DFT results

* fluorite-type CoSi2 (Fm-3m), -2.25% biaxial strain in the (110) plane: PBEsol (remark: without LO-TO splitting) highest zone-center phonon 381 cm⁻¹
* TaW (Cmmm), -2.4% biaxial strain in the (100) plane: PBE (remark: without LO-TO splitting) highest zone-center phonon 203 cm⁻¹
* Cs2SnI6 (cesium hexaiodostannate) (Fm-3m), +1% uniaxial strain along [001]: r2SCAN (remark: without LO-TO splitting) highest zone-center phonon 159 cm⁻¹
* In3GaNAs3 (Pm): PBE (remark: without LO-TO splitting) highest zone-center phonon 458 cm⁻¹
* CsCl-type NbRu: MACE-MPA-0 (machine-learned potential) (remark: without LO-TO splitting) highest zone-center phonon 115 cm⁻¹
* Na2Zn (I4/mcm): PBE (remark: without LO-TO splitting) highest zone-center phonon 149 cm⁻¹
* wurtzite aluminum nitride (P63mc): r2SCAN (remark: without LO-TO splitting) highest zone-center phonon 739 cm⁻¹; vs experiment: AlN (F-43m): highest zone-centre phonon 646 cm⁻¹ (film, infrared spectroscopic ellipsometry)
* rock-salt cadmium telluride: LDA (remark: without LO-TO splitting) highest zone-center phonon 89 cm⁻¹; vs experiment: CdTe (F-43m): highest zone-centre phonon 141 cm⁻¹ (Raman scattering)